First-principles data

According to GAM, GaAlY in P-6m2 (remark: doubtful: it relaxed to a cell whose proportions differ from the given one's by over 8%) has a bulk elastic modulus of 89 GPa.
At the r2SCAN+rVV10 level, Nb2MnO6 in C2/m shows an average volume per atom of 12 A^3/atom. Experiment gives Nb2MnO6 (Pbcn) a volume of 11.73 Å³/atom (diffraction).
According to HISS, ZnMg3S3Te in Pm has a calculated E_gap of 3.3 eV.
At the HSE06 level, Al3NiIr2Ti3 in P-62m shows an average DOS within approximately ±0.2 eV of the Fermi level of 0.099 states/eV per atom, a Hill shear modulus of 105.4 GPa, a Young's modulus E in the Hill approximation of 266.7 GPa, a C11 of 330.4 GPa, a C12 of 139.7 GPa and a C13 of 115.5 GPa.
At the optB88-vdW level, ZnBeSi2Sb4 in I-4 shows an E_form of 0.1 eV atom⁻¹.
At the HSE06 level, Pt3PdS4 in C2/m shows a calculated E_gap of 0.0 eV.
At the rVV10 level, HgGeS in P3m1 (+1.2% biaxial strain in the (0001) plane) shows an average volume per atom of 27 A^3/atom.
At the PBEsol level, MoCaAsO6 in P312 (in the BaMoAsO6 lattice) (remark: without LO-TO splitting) shows a highest optical phonon frequency at Γ of 679 1/cm.
According to HSE06, GeSi5 in P3m1 has a calculated minimum vertical band gap of 2.161 eV.
At the GAM level, NbTlNa2O4 in I-42m (ε_biax = -3% in the (001) plane) shows an E(ε) − E(0) of 3.581 meV per atom and a direction-averaged in-plane stress σip (positive for tension) of -1.067 GPa.
According to PBEsol, GaCuSTe in I212121 has a Hill shear modulus of 29.82 GPa, a Young's modulus E in the Hill approximation of 78.10 GPa, a VRH Poisson's ratio of 0.309, a polycrystalline longitudinal elastic wave velocity vl of 4.449 km/s and a transverse wave speed cT in a polycrystalline solid of 2.337 km/s.
According to rVV10, Al4S4IClBr2 in P1 has a bulk elastic modulus of 17 GPa.
According to MN15-L, ordered CaSe0.25Te0.75 in Cmmm (uniaxially strained by +3% along [010]) has a calculated minimum vertical band gap of 1.947 eV.
At the HSE06 level, Zr2Nb2CN3 in P4mm shows an average DOS within approximately ±0.2 eV of the Fermi level of 0.283 states/eV per atom.
At the MACE-MPA-0 (machine-learned potential) level, VMnGa in I4mm (remark: without LO-TO splitting) shows a highest optical phonon frequency at Γ of 273 1/cm.
According to mBEEF, InAuTe2 in I-42m has a mh* (harmonic average over directions) of 0.504 m0.
At the r2SCAN level, Ge2Sn4SiC in Amm2 (+1.6% uniaxial strain along [100]) shows an average DOS within approximately ±0.2 eV of the Fermi level of 0.168 states/eV per atom, an E(ε) − E(0) of 1.710 meV per atom and a σ (uniaxial, tension positive) of 1.404 GPa.
According to PBEsol, TiNiSi4 in P4/mmm (+1.6% biaxial strain in the (100) plane) has an electron-phonon resistivity at 300 K of 16 μΩ·cm.
At the PET-OMat-S (machine-learned potential) level, VWAuPt in Pmmm shows a bulk elastic modulus of 225 GPa.
At the MACE-MPA-0 (machine-learned potential) level, AgBa2O3 in Immm shows an E_form of -1.9 eV atom⁻¹.
According to r2SCAN, La4O4TeS in Cmmm (ε_biax = +0.8% in the (100) plane) has a maximum first-shell bond length around lanthanum of 2.376 angstrom and a relative change in the (100) interplanar spacing of -0.463 %.
At the HLE17 level, 4H-SiC ((10-10) in-plane biaxial strain of +1%, no out-of-plane cell relaxation) shows a calculated E_gap of 3.0 eV. Experiment gives unstrained SiC (4H, P63mc) a band gap of 3.1 eV (298 K).
At the r2SCAN level, Sc3LuN4 in P-6m2 shows an average electron effective mass of 0.37 m0.
According to MS-B86bl, Pd2PtSn in P4/mmm (-4.5% biaxial strain in the (001) plane) has an average DOS within approximately ±0.2 eV of the Fermi level of 0.237 states/eV per atom, a mean Fermi velocity ⟨vF⟩ of 3.343 10⁵ m/s, an E(ε) − E(0) of 64.53 meV per atom and a direction-averaged in-plane stress σip (positive for tension) of -15.12 GPa.